Calculations on ScGaN2 (C2) with r²SCAN yield a calculated E$_g$ of 1.93 eV.
With r²SCAN, we obtain for N2 Nb1 Ta1 (Pm) a calculated E$_g$ of 0.00 eV.
With HSE06, we obtain for Cd1 Hf1 O3 (R32) a calculated E$_g$ of 3.81 eV.
With PBE, we obtain for a (110) slab of Al1 Mn2 Nb1 (Fm$\bar{3}$m) (film thickness 8.5 Å) a calculated E$_g$ of 0.00 eV.
Calculations on a sheet of As1 P1 Se2 Te1 (Cm) (2 layers thick) with HSE06@PBE yield a calculated E$_g$ of 0.57 eV.
With PBE, we obtain for wurtzite GaN a calculated E$_g$ of 1.91 eV. When it is measured, the band gap is 3.4 eV (wurtzite, optical).
Calculations on a (11$\bar{2}$0) slab of Ni1 Pd1 (R$\bar{3}$m) (film thickness 8.1 Å) with PBEsol yield a calculated E$_g$ of 0.00 eV.
With PBEsol+D3(BJ)+SOC, we obtain for Cu1 Se1 (P4/nmm) a calculated E$_g$ of 0.00 eV.
Calculations on the (110) surface of Al2MnCu (P4/mmm) (6.0 Å film) with optB88-vdW yield a calculated E$_g$ of 0.00 eV.
With PBEsol, we obtain for a (010) slab of CrB-type YGe (film thickness 21.5 Å) a calculated E$_g$ of 0.00 eV. Experiment gives bulk YGe (Cmcm) a band gap of 0 eV (metallic, no gap).
With PBEsol, we obtain for a (110) slab of Fe (Fm$\bar{3}$m) (film thickness 8.4 Å) (remark: doubtful) a calculated E$_g$ of 0.00 eV. In experiments on bulk Fe (Im-3m), the band gap is 0 eV (a metal, no gap).
Calculations on a (110) slab of chalcopyrite ZnSnSb$_2$ (film thickness 6.7 Å) with HSEsol yield a calculated E$_g$ of 0.25 eV. Experiment gives bulk ZnSnSb2 (I-42d) a band gap of 0.4 eV.
Calculations on a (001) slab of rock-salt YS (film thickness 16.6 Å) with PBE+SOC yield a calculated E$_g$ of 0.00 eV. As measured, bulk YS (Fm-3m) has a band gap of 0 eV (a metal, no gap).
With HSE06, we obtain for a (110) film of As1 In1 (thickness t ≈ 11 Å) a calculated E$_g$ of 1.31 eV.
With HSE06@PBE, we obtain for Li1 N3 Si2 (Cmc2$_1$) a calculated E$_g$ of 6.53 eV. As measured, Li1 N3 Si2 (Cmc21) has an optical gap of 6.4 eV (the energy of exciton creation, at an unstated temperature, by diffuse reflectance).
With r²SCAN, we obtain for Zr$_2$InC MAX phase a calculated E$_g$ of 0.00 eV.
Calculations on As2Se3 (C2/m) with PBE+D3(BJ) yield a calculated E$_g$ of 0.52 eV. In experiments on As2Se3 (amorphous), the optical gap is 1.73 eV (optical absorption and reflectivity).
Calculations on a (001) slab of monoclinic ZrO$_2$ (film thickness 5.2 Å) with HSE06@PBE yield a calculated E$_g$ of 5.90 eV. Experimentally, bulk ZrO2 (P21/c) has a band gap of 5.5 eV.
With r²SCAN+rVV10, we obtain for Mo1 S1 Se1 (P$\bar{3}$m1) a calculated E$_g$ of 0.66 eV. In the lab, Mo1 S1 Se1 (P3m1) shows a band gap of 1.96 eV (film, 1 layer, 13 K, scanning tunnelling spectroscopy).
Calculations on Al1 Ga1 N2 (P4/mmm) with HSE06@PBE yield a calculated E$_g$ of 2.36 eV.
Calculations on Hf1 S4 V1 (C2/m) with r²SCAN+D3(BJ) yield a calculated E$_g$ of 0.00 eV.
With r²SCAN+D3(BJ), we obtain for a sheet of Ga1 In1 Se2 (C2/m) (4 layers thick) a calculated E$_g$ of 1.21 eV.
Calculations on the (0001) surface of β-Si3N4 (P63/m) (7.2 Å film) with PBE+D3 yield a calculated E$_g$ of 1.89 eV. In the lab, bulk Si3N4 (amorphous) shows a band gap of 5.0 eV (stoichiometric).
Calculations on Al3 In1 N4 (P3m1) with WC yield a calculated E$_g$ of 1.53 eV.